First-principles data

Within LDA+SOC, a nanosheet of ordered ZrS1.5Se0.5 (biaxially strained in plane by -0.8%) is found to have a calculated Eg of 0.8 eV.

cubic V4FeS8 (vanadium iron sulfide) [F-43m] was studied in hybrid DFT (HSE06), where its magnetic moment per atom equals 0.5 μB/atom.

tetragonal ScSi2NbO8 [I-4m2] ((110) biaxial strain, ε = -3.6%) was studied in LAK, where its calculated Eg equals 3.3 eV.

Within vdW-DF2, tetragonal Sb2S2Te [I4_1md] is found to have a calculated Eg of 1.1 eV.

hexagonal PtZn intermetallic [P6_3/mmc] was studied in revPBE+SOC, where its calculated Eg equals 0.0 eV.

Within PET-OMAD-S (machine-learned potential), rhombohedral ordered Hg0.5Cd0.5S0.5Te0.5 [R3m] ((10-10) biaxial strain, ε = -1.5%) is found to have an atomic volume of 29 Å3/atom.

Within DFT-PBEsol, InGaO3 [R3c] (+2% biaxial strain in the (10-10) plane) is found to have an atomic volume of 11 Å3/atom. When unstrained InGaO3 (P63/mmc) is measured, the volume is 11.42 Å³/atom (diffraction).

Within DFT (LDA), MgBe2As2 [P-3m1] is found to have a calculated Eg of 0.3 eV.

monoclinic BaSr2Co3O6 (barium strontium cobalt oxide) [C2] was studied in hybrid DFT (HSE06), where its maximum spin magnetic moment on a single atom equals 2.345 Bohr magnetons.

perovskite SrTaNO2 [I4/mcm] was studied in DFT-PBE, where its calculated Eg equals 0.9 eV. Experimentally, it has an optical gap of 2.1 eV (perovskite, powder, 298 K, diffuse reflectance onset).

rhombohedral Ti2HfTa2Si5 (titanium hafnium tantalum silicide) [R3m] was studied in PET-OMAD-S (machine-learned potential), where its bulk elastic modulus equals 132 GPa.

trigonal ordered VS0.5Se0.5Te [P3m1] (constrained to the Mo2SSeTe2 lattice) was studied in PBE+D3(BJ), where its magnetic moment per atom equals 0.3 μB/atom.

Within DFT-PBEsol, W2MoGe3Si3 [Cm] (-0.75% uniaxial strain along [001]) is found to have a DOS within ~0.2 eV of EF of 0.149 states/eV per atom, a strain-induced change in total energy of 1.129 meV/atom and a longitudinal stress in uniaxial tension (+) or compression (−) of -3.346 GPa.

Within RPBE, CuVSSe [Pmm2] is found to have a magnetic moment per atom of 0.5 μB/atom.

A sheet of BiAsSeTe2 was studied in PBE0@PBE, where its calculated minimum vertical band gap equals 1.903 eV.

Within DFT-PBEsol, AuCo4Al5 [Cm] is found to have a ΔEf of -0.4 eV per atom.

Within LAK, trigonal Al6N5P [P3m1] is found to have a DOS within ~0.4 eV of EF of 0.048 states/eV per atom.

Within optB86b-vdW, monoclinic TiNbAl4 intermetallic [P2] is found to have a DOS within ~0.4 eV of EF of 0.843 states/eV per atom.

monoclinic Rh2NiCu intermetallic [Cm] (-0.75% axial strain in the [100] direction) was studied in optB88-vdW, where its DOS within ~0.2 eV of EF equals 1.395 states/eV per atom and its average vF equals 2.106 10⁵ m/s.

TiF [P42/mmc] (at 10 GPa) was studied in MACE-MPA-0 (machine-learned potential) (remark: doubtful: it relaxed to a cell whose proportions differ from the given one's by over 8%), where its atomic volume equals 12 Å3/atom.

Within PET-OMAD-S (machine-learned potential), Cu3PS4 [P21] is found to have a ΔEf of -0.2 eV per atom.

Ni2In-type magnesium stannide was studied in SevenNet-l3i5 (machine-learned potential), where its ΔEf equals -0.1 eV per atom. Experiment gives Mg2Sn (antifluorite, Fm-3m) a formation enthalpy of -76.57 kJ/mol (300 K).

Within PET-OMAD-S (machine-learned potential), orthorhombic ordered HfW0.5Mo0.5Si4 [Cmm2] is found to have a polycrystalline shear modulus in the Voigt-Reuss-Hill approximation of 96.26 GPa, a modulus of elasticity (Hill average) of 241.2 GPa, a Poisson's ratio (Voigt–Reuss–Hill average) of 0.253, an aggregate compressional wave velocity VP of 5.966 km s⁻¹, a transverse elastic wave velocity in the polycrystal of 3.430 km s⁻¹ and a Debye characteristic temperature from elastic data of 464.3 K.

Within hybrid DFT (HSE06), rhombohedral SrAl2TiO6 (strontium aluminum titanium oxide) [R32] is found to have a calculated Eg of 3.1 eV.

Within DFT-PBEsol, tetragonal TiAgIr2 intermetallic [P4/mmm] is found to have a product of resistivity and electron mean free path in the ab plane of 8.946 10⁻¹⁶ Ω m² and an out-of-plane (c-axis) ρλ product of 13.26 10⁻¹⁶ Ω m².

Within GFN1-xTB (tight binding), rock-salt TiN [Fm-3m] (+5.4% shear strain between [110] and [001]) is found to have a frequency of the lowest Γ-point optical mode (negative values denote imaginary frequencies) of 285.5 cm-1.

MgSnZn2O4 [P-42m] was studied in DFT-PBEsol (remark: doubtful), where its CBM effective mass equals 0.41 m_e.

Within DFT (LDA), a sheet of WMoTe4 (remark: doubtful) is found to have a CBM effective mass of 0.55 m_e.

cubic FeRu intermetallic [Pm-3m] ((001) biaxial strain, ε = +2%) was studied in DFT (r2SCAN), where its magnetic moment per atom equals 0.0 μB/atom.

Within DFT (r2SCAN), cubic tantalum (Ta) [Im-3m] is found to have an atomic volume of 18 Å3/atom. As measured, it has a volume of 18.06 Å³/atom (diffraction).

cubic Be4ReGa intermetallic [F-43m] was studied in DFT-PBE, where its DOS within ~0.2 eV of EF equals 0.539 states/eV per atom.

Within SevenNet-0 (machine-learned potential), trigonal TiSi2C3 [P3m1] is found to have a ΔEf of -0.3 eV per atom.